DFT results

DFT (r2SCAN) predicts that Sr2AuSn in Amm2 has a V/N of 32.8 Å3/atom.
EAM (force field) gives Co3Al2 in R-3m (+1.6% uniaxial strain along [0001]) a V/N of 14.1 Å3/atom.
WC predicts that Mo1 Pb2 Ti3 in #65 has a V/N of 18.4 Å3/atom.
DFT (PBEsol) gives Al4 As5 Bi1 In2 in #156 (-1.5% biaxial strain parallel to (0001)) a V/N of 25.4 Å3/atom.
OFR2 predicts that Ge2 Nb1 Zr1 in #187 (pressurized to 5 GPa) has a V/N of 18.3 Å3/atom.
DFT (LDA) gives Fe1 Ni3 Rh3 in #107 a V/N of 11.6 Å3/atom.
CAM-B3LYP gives Bi1 I1 Pb2 in #166 (remark: doubtful: it relaxed to a cell whose proportions differ from the given one's by over 8%) a V/N of 36.9 Å3/atom.
DFT (PBEsol) predicts that CV2 in P-3m1 (+1.2% uniaxial strain along [0001]) has a V/N of 10.7 Å3/atom. Experimentally, unstrained CV2 (Pbcn) has a volume of 10.99 Å³/atom (diffraction).
DFT (r2SCAN) predicts that Ge1 N1 Sc3 in #221 (pressurized to 6 GPa) has a V/N of 15.7 Å3/atom.
DFT (PBEsol) gives Cu2 Ge1 V1 in #139 (uniaxial strain ε = -1% along [110]) a V/N of 12.7 Å3/atom.
HSE06+D3 gives C2 N2 Te1 in #64 (pressurized to 3 GPa) a V/N of 18.8 Å3/atom.
r2SCAN+D3(BJ) gives C20H8N2S4 in #14 (pressurized to 1 GPa) a V/N of 10.9 Å3/atom. In the lab, C20H8N2S4 (P21/c) at ambient pressure shows a volume of 11.75 Å³/atom (173 K, diffraction).
DFT (PBEsol) predicts that C5 Nb1 Si3 Ti1 in #156 (uniaxial strain ε = -0.5% along [0001]) has a V/N of 11.6 Å3/atom.
DFT (r2SCAN) predicts that Mo2 N2 Nb1 Si1 in #99 has a V/N of 12.3 Å3/atom.
DFT (PBEsol) gives Co4 In3 Mn1 in #166 a V/N of 13.7 Å3/atom.
hybrid DFT (HSE06) predicts that Al4 As5 B1 in #119 has a V/N of 20.9 Å3/atom.